crystal; space group; case; expt.; theory; remark; result
AlAgTe2; Cm; -; AlAgTe2 (I-42d): band gap = 2.27 eV (300 K, room-temperature measurement quoted from Tell et al.); HSE12; -; calculated band gap 0.00 eV
Sn2PbBaO6; Pmm2; -1.5% biaxial strain in the (010) plane; -; r2SCAN; doubtful; hole mass (harmonic mean over directions) 1.355 m_e